CdMg2O3 (space group I-4m2), Cu substituting for Mg, 25% Cu / PBE+U / M_tot per cell: 1 Bohr magnetons / largest on-site spin moment: 0.764 Bohr magnetons
MnGa4 (space group Im-3m, No. 229), neutral interstitial manganese, supercell size: 30 atoms, chemical potential limit: Mn-rich / MACE-MPA-0 (machine-learned potential) / E_f: 0.30 eV
TaNbN2 (space group Imm2), S substituting for N (next to 4 Nb and 2 Ta), 1 in 16 / MACE-MPA-0 (machine-learned potential) / substitution energy: 2.19 eV
Pd (space group Fm-3m), (111) surface, 17.9 Å film / LDA (VWN) / DOS within ~0.2 eV of E_F: 2.207 states/eV per atom
HfSn2SSe5 (space group Cm, No. 8), freestanding sheet, 1-layer / HSE06@PBE / calculated smallest valence-to-conduction band gap at the same k-point: 1.544 eV
Ba2H3NO6 (space group P-62m, No. 189) / PBEsol / lattice constant a: 6.891 Å / c-axis lattice parameter: 3.757 Å [experiment: a = 6.907, c = 3.803 Å (single crystal, single-crystal X-ray diffraction)]
body-centered cubic Nb, (111) surface plane, 7.5 Å thin film / rev-vdW-DF2 (remark: doubtful: it includes the strain energy of another functional's geometry) / surface energy σ: 2.67 J/m2 [experiment: Nb (Im-3m): mean surface energy = 2.1 J/m² (high temperature, printed temperature unit doubtful)]
Cs4F2ICl (space group P4/m, No. 83) / PBEsol (remark: doubtful: the cell and its end members may not have kept one structure) / energy relative to the composition-weighted average of Cs2FI and Cs2FCl in their P4/mbm forms: 7.940 meV/atom
LaOI (space group P4/nmm) / r2SCAN+D3(BJ) / lattice constant a: 4.149 Å / c-axis lattice parameter: 9.164 Å / mass density: 5.932 g/cm^3 / mean NN distance: 2.753 Å / average layer-to-layer distance: 9.164 Å [experiment: a = 4.14, c = 9.14 Å (PbFCl type)]
CuInPI (space group R3m, No. 160) / MACE-MPA-0 (machine-learned potential) / volume: 27.6 Å^3/atom
ordered Ga0.5In0.5ScO3 (space group R3, No. 146) / HSE06 / calculated E_gap: 4.91 eV
ordered PbSn2Se1.5Te1.5 (space group P2/m, No. 10), bismuth incorporated on the tin sublattice (site 2 of 2), 1/8 substitution / PET-OMAD-S (machine-learned potential) / substitution energy: 0.38 eV
LaGdPt2Bi2 (space group P-4m2, No. 115) / r²SCAN / volume: 26.7 Å^3/atom
LiLaTi2O6 (space group Pmm2, No. 25), niobium incorporated on the titanium sublattice, 1/8 substitution / r2SCAN+D3(BJ) (remark: doubtful: the moment doesn't fit the electron count, so bands are partly filled on this k-mesh) / M_tot per cell: 0.556 Bohr magnetons / largest on-site spin moment: 0.062 Bohr magnetons
ordered Sn0.5Ge0.5 (space group P-3m1, No. 164), (10-10) surface plane, hydrogen-terminated film, 3.7 Å thick / rev-vdW-DF2 / electron affinity χ: 3.82 eV
beta-Si3N4 (space group P63/m), neutral N-on-Si antisite, 28-atom cell, N-rich / LDA (remark: doubtful: it includes the strain energy of another functional's geometry) / E_f: 5.65 eV